{"compound": "AgCuZnSiTe4", "space_group": "I-4", "method": "HSE06+D3", "volume per atom [Å³ per atom]": 27.0}
{"compound": "Ba2UN3", "space_group": "No. 15", "method": "r2SCAN", "volume per atom [Å³ per atom]": 18.8}
{"compound": "Y2Ni5Zn12", "space_group": "No. 166", "method": "r2SCAN", "volume per atom [Å³ per atom]": 14.4}
{"compound": "CsHg2Br5", "space_group": "No. 11", "method": "r²SCAN+rVV10", "volume per atom [Å³ per atom]": 33.7, "measured": "volume 35.19 Å³/atom (diffraction)"}
{"compound": "Ta2Pt3Se8", "space_group": "Pbam", "method": "r2SCAN", "volume per atom [Å³ per atom]": 23.4}
{"compound": "HfSi2", "space_group": "No. 70", "method": "r2SCAN", "volume per atom [Å³ per atom]": 16.0, "measured": "HfSi2 (Cmcm): volume 16.23 Å³/atom (diffraction)"}
{"compound": "Ba4PbBi3O12", "space_group": "P-1", "method": "r2SCAN", "volume per atom [Å³ per atom]": 16.4}
{"compound": "Fe5Al4", "space_group": "No. 139", "method": "r2SCAN", "volume per atom [Å³ per atom]": 12.9}
{"compound": "La4Rh3Au", "space_group": "No. 25", "method": "r2SCAN", "volume per atom [Å³ per atom]": 24.6}
{"compound": "TiCo4Ga3", "space_group": "No. 166", "method": "r2SCAN", "volume per atom [Å³ per atom]": 12.0}
{"compound": "Nb8Fe", "space_group": "I4/mmm", "method": "r2SCAN", "volume per atom [Å³ per atom]": 17.3}
{"compound": "AuGeTe", "space_group": "No. 31", "method": "r²SCAN+rVV10", "volume per atom [Å³ per atom]": 25.6}
{"compound": "CrRh3", "space_group": "No. 221", "method": "r2SCAN", "volume per atom [Å³ per atom]": 13.6}
{"compound": "AgHg2InTe4", "space_group": "No. 121", "method": "HSE06+D3", "volume per atom [Å³ per atom]": 32.9}
{"compound": "Pb4SiS6", "space_group": "Cc", "method": "r²SCAN+rVV10", "volume per atom [Å³ per atom]": 26.4}
{"compound": "antiperovskite Y3TlC", "space_group": "Pm-3m", "method": "r2SCAN", "volume per atom [Å³ per atom]": 23.7}
{"compound": "wurtzite InP", "space_group": "No. 186", "method": "HSE06", "volume per atom [Å³ per atom]": 25.7, "measured": "InP (F-43m): volume 25.41 Å³/atom (diffraction)"}
{"compound": "Y3FeO6", "space_group": "No. 148", "method": "r²SCAN+U", "volume per atom [Å³ per atom]": 13.7}
{"compound": "LuCuGe", "space_group": "P-6m2", "method": "r2SCAN", "volume per atom [Å³ per atom]": 17.9}
{"compound": "Mg2MnF6", "space_group": "No. 136", "method": "r2SCAN", "volume per atom [Å³ per atom]": 11.6}
{"compound": "ordered MgSe0.75S0.25", "space_group": "No. 160", "method": "HSE06", "volume per atom [Å³ per atom]": 25.5}
{"compound": "Y2InGe2", "space_group": "No. 127", "method": "r2SCAN", "volume per atom [Å³ per atom]": 22.8}
{"compound": "ThSc2Mg", "space_group": "No. 123", "method": "r2SCAN", "volume per atom [Å³ per atom]": 25.8}
{"compound": "BaCdGeSe4", "space_group": "Ama2", "method": "r²SCAN+rVV10", "volume per atom [Å³ per atom]": 29.8}
{"compound": "La2(CN2)3", "space_group": "C2/m", "method": "r2SCAN", "volume per atom [Å³ per atom]": 15.0}
{"compound": "Na4NiSb2O8", "space_group": "No. 14", "method": "r²SCAN+U", "volume per atom [Å³ per atom]": 15.9}
{"compound": "AgCd2InS4", "space_group": "No. 8", "method": "HSE06", "volume per atom [Å³ per atom]": 25.2}
{"compound": "Cd2ZrO4", "space_group": "No. 95", "method": "HSE06", "volume per atom [Å³ per atom]": 14.2}
{"compound": "Sc2TlP", "space_group": "No. 166", "method": "r²SCAN+rVV10", "volume per atom [Å³ per atom]": 21.7}
{"compound": "CaPd4Ge2", "space_group": "No. 136", "method": "r2SCAN", "volume per atom [Å³ per atom]": 17.2}
{"compound": "CdBe4Te5", "space_group": "No. 119", "method": "HSE06", "volume per atom [Å³ per atom]": 24.6}
{"compound": "PrSeBr", "space_group": "No. 14", "method": "r²SCAN+rVV10", "volume per atom [Å³ per atom]": 31.1}